DFT results

HSE06@PBE gives a Ta-for-Nb substitution in NbOI2 (C2) (25% Ta) a computed width of the largest electronic gap close to EF of 1.551 eV and a computed gap between the highest occupied and lowest unoccupied levels of 1.551 eV. In the lab, NbOI2 (C2) shows an optical gap of 1.74 eV (nanostructure, 100 nm, optical absorption).

LDA gives BaPd2As2 (P4/mmm) a density of states within about 0.4 eV of the Fermi energy of 0.525 states/eV per atom.

PBEsol+D3 gives the (110) surface of fluorite-type Al2Cu (Fm-3m) (12.2 Å film) a work function φ of 4.55 eV.

PBE gives the (110) facet of TaTiC2 (P4/mmm) (8.8 Å film) a surface energy of 1.50 J/m².

PBE predicts that Zn substituting for Ga (site 2 of 4) in GaAlN2 (P3m1) (25% Zn) has a unit-cell edge length a of 3.170 Å, a c lattice constant of 20.66 Å, an average bond length at the dopant site (4 nearest neighbors) of 2.005 Å and a relative change in mean atomic volume of 0.364 %.

MACE-MPA-0 (machine-learned potential) gives a neutral Al-on-Cu antisite (next to 7 Al and 5 Cu) in Cu3Al4 (C2/m) (35-atom cell, Al-rich) an energy of formation of 0.36 eV.

PBE predicts that the (010) facet of Fe3Co2Ni (Cmmm) (11.7 Å film) has a surface energy of 2.31 J/m².

PBEsol gives MgZnO2 (Amm2) (under -0.5% of biaxial strain in the (10-10) plane) a unit-cell edge length a of 4.260 Å, a b-axis length of 3.458 Å and a c lattice constant of 6.056 Å.

PBE+D3(BJ) predicts that a P-for-Te substitution in NbReS3Te (P3m1) (1 in 4) has a ΔE_sub of -1.01 eV.

HSE06@PBE predicts that the (11-20) facet of Al2O3 (R3m) (10.6 Å film) has a computed lowest direct band-gap energy E_dir of 5.134 eV. In the lab, bulk Al2O3 (α, R-3c) shows a band gap of 8.8 eV (direct).

rev-vdW-DF2 gives GeBi2Se2Te2 (R3m) a mean atomic volume of 29.9 Å3/atom.

WC gives a neutral Pd antisite on the Zn site in PdZnAl4 (R-3m) (24-atom cell, from the pure elements) (remark: doubtful: it includes the strain energy of another functional's geometry) an energy of formation of -1.92 eV.

HSE06@PBE gives the (0001) facet of hexagonal Na3P (17.5 Å film) (remark: doubtful: the k-mesh, or the interpolation on it, may be too coarse) an electron affinity of 1.99 eV.

r²SCAN gives a Ge-for-B substitution in AlBSb2 (R3m) (1 in 7) a density of states within about 0.4 eV of the Fermi energy of 0.118 states/eV per atom.

rev-vdW-DF2 predicts that a nanosheet of AgPb4O4Cl (P4/n) (2 layers) has an IP of 5.75 eV.

PBE+D3(BJ) gives a Sn-for-Al substitution (next to 6 Al and 6 Cu) in η2-AlCu (20% Sn) a density of states within about 0.4 eV of the Fermi energy of 0.250 states/eV per atom.